Simulation summary

According to r2SCAN meta-GGA, Ag2SbInSe4 (space group Ama2, orthorhombic) has a theoretical band gap of 0.31 eV.
According to r²SCAN+rVV10, Li2CaPH (space group Cmcm, orthorhombic) has a directionally averaged hole effective mass (harmonic mean) of 0.436 m_0.
According to GGA-PBEsol, Ag5PdAl (space group P1) has a volume per atom of 16.0 Å3/atom.
At the MS-B86bl level, the tungsten iron germanide W4Fe5Ge (space group P4/mmm, tetragonal) (remark: doubtful: it includes the strain energy of another functional's geometry) shows a ΔHf of 0.07 eV per atom.
According to MVS, the Zr-Mn-Zn-Hg compound ZrMnZn3Hg (space group R3m, rhombohedral) (uniaxially strained by +2.4% along [0001]) has a net spin moment of 0.32 Bohr magnetons per atom.
According to GGA-PBEsol, Li12As2BiP (space group Imm2, orthorhombic) (-3.6% uniaxial deformation along [010], cell otherwise fixed) has an E_strained − E_unstrained of 6.681 meV per atom and a tension-positive uniaxial stress of -3.680 GPa.
According to PET-OMAD-S (machine-learned potential), RbAgHgSe2 (space group I-4m2) (remark: without LO-TO splitting) has a highest optical phonon frequency at Γ of 150 cm-1.
According to r2SCAN meta-GGA, the vanadium molybdenum fluoride VMoF6 (space group R-3, rhombohedral) has a net spin moment of 0.62 Bohr magnetons per atom.
According to GGA-PBEsol, the V-Mo compound VMo3 (space group Fm-3m, cubic) (at 7.5 GPa) has a volume per atom of 14.3 Å3/atom.
According to GGA-PBEsol, Cd3Hg2Se5 (space group Imm2) has a compression modulus of 52 GPa.
At the GGA-PBEsol level, PbSnS3 (space group P4/mbm) (remark: doubtful: the gap is so narrow that the bands may be crossed or inverted) shows a theoretical Eg (direct) of 0.479 eV. Measurements on PbSnS3 (orthorhombic, Pnma) find a band gap of 1.05 eV.
At the MS0 level, the copper lead sulfide CuPbS3 (space group P21/m, monoclinic) (lattice parameters set to CuGeS3 values) shows a theoretical band gap of 0.00 eV.
At the r2SCAN meta-GGA level, In2Sc3BN6 (space group Pm, monoclinic) (remark: doubtful) shows an electron effective mass of 0.53 m_0.
At the DFT-LDA level, the lead tin mercury sulfide Pb2Sn2HgS5 (space group Cm, monoclinic) (Cm ordering, 14% unlike pairs) shows a theoretical band gap of 0.55 eV.
At the GGA-PBEsol level, the Rh-Fe compound Rh8Fe (space group I4/mmm, tetragonal) shows a DOS within ~0.2 eV of EF of 1.255 states/eV per atom, a spin polarization ratio near the Fermi energy of 17.03 % and a maximum local spin moment of 2.475 μB.
According to PET-OMAD-S (machine-learned potential), rutile NbO2 (space group P42/mnm) has a volume per atom of 11.7 Å3/atom. Experimentally, NbO2 (I41/a) has a volume of 11.68 Å³/atom (diffraction).